Calculations on BaCdO2 (Pnma) with r²SCANh yield a calculated minimum direct band gap of 2.29 eV, a density of 6.96 g/cc and a formation energy with respect to competing phases of -23 meV atom⁻¹.

Calculations on RbClO4 (C2/m) with DFT-HSE06 yield a calculated minimum direct band gap of 7.72 eV.

With DFT-HSE06, we obtain for LiYZnO3 (P3m1) a calculated minimum direct band gap of 3.96 eV, a density of 4.51 g/cc and a formation energy with respect to competing phases of 77 meV atom⁻¹.

Calculations on A-Gd2O3 with DFT-r2SCAN yield a calculated minimum direct band gap of 4.32 eV. In experiments on Gd2O3 (C2/m), the optical gap is 5.1 eV (roughly, at an unstated temperature, by electron energy-loss spectroscopy, on a thinned polycrystal).

With DFT-HSE06, we obtain for Li3TaS4 (P-43m) a calculated minimum direct band gap of 4.53 eV, a density of 2.43 g/cc and a formation energy with respect to competing phases of 25 meV atom⁻¹.

Calculations on MgClF (P213) with DFT-HSE06 yield a calculated minimum direct band gap of 7.17 eV.

With DFT-HSE06, we obtain for SrZn2As2 (I4/mmm) a calculated minimum direct band gap of 1.18 eV.

With r²SCAN+rVV10, we obtain for Sr2ThF8 (I4/mmm) (no spin) a calculated minimum direct band gap of 7.63 eV.

With DFT-HSE06, we obtain for Mg2NbN3 (C2/c) a calculated minimum direct band gap of 1.72 eV.

With DFT-HSE06, we obtain for Tl2CdF4 (C2/m) a calculated minimum direct band gap of 4.41 eV.

With DFT-HSE06, we obtain for Rb3MoI3Br3 (R3c) a calculated minimum direct band gap of 3.49 eV.

Calculations on Na2CdS2 (Ibam) with DFT-HSE06 yield a calculated minimum direct band gap of 2.74 eV.

Calculations on Cs2CdF4 (I4/mmm) with DFT-HSE06 yield a calculated minimum direct band gap of 7.02 eV.

Calculations on Cs2(OH)2·H2O (Pmm2) with DFT-HSE06 yield a calculated minimum direct band gap of 4.92 eV.

With DFT-r2SCAN, we obtain for Ca2WPN5 (Ima2) a calculated minimum direct band gap of 1.30 eV.

With DFT-r2SCAN, we obtain for Rb4CrTe3 (Cmcm) a calculated minimum direct band gap of 0.40 eV.

Calculations on Rb2TlSb (Fm-3m) with DFT-HSE06 yield a calculated minimum direct band gap of 1.17 eV and a bandgap calculated with spin–orbit coupling (SOC) of 0.43 eV.

Calculations on CsFeRu2O8 (C2/m) with r²SCAN+U yield a calculated minimum direct band gap of 0.79 eV.

With DFT-HSE06, we obtain for Al(SeO3)Br·6H2O (R3c) a calculated minimum direct band gap of 5.79 eV.

With DFT-HSE06, we obtain for Ba2ZrTiS6 (P3m1) a calculated minimum direct band gap of 0.44 eV.

Calculations on Rb3(OH)3·2H2O (Pm) with DFT-HSE06 yield a calculated minimum direct band gap of 5.58 eV.

Calculations on LaTaO4 (C2/c) with DFT-HSE06 yield a calculated minimum direct band gap of 5.89 eV, a density of 7.72 g/cc and a formation energy with respect to competing phases of -49 meV atom⁻¹.

Calculations on CaGa2P2 (P63/mmc) with DFT-HSE06 yield a calculated minimum direct band gap of 1.55 eV, a density of 3.80 g/cc and a formation energy with respect to competing phases of -32 meV atom⁻¹. Measurements on it find a density of 3.853 g/cm³ (hexagonal, single crystal, 200 K, X-ray density).

With DFT-r2SCAN, we obtain for CoSnO3 (R-3) a calculated minimum direct band gap of 0.89 eV.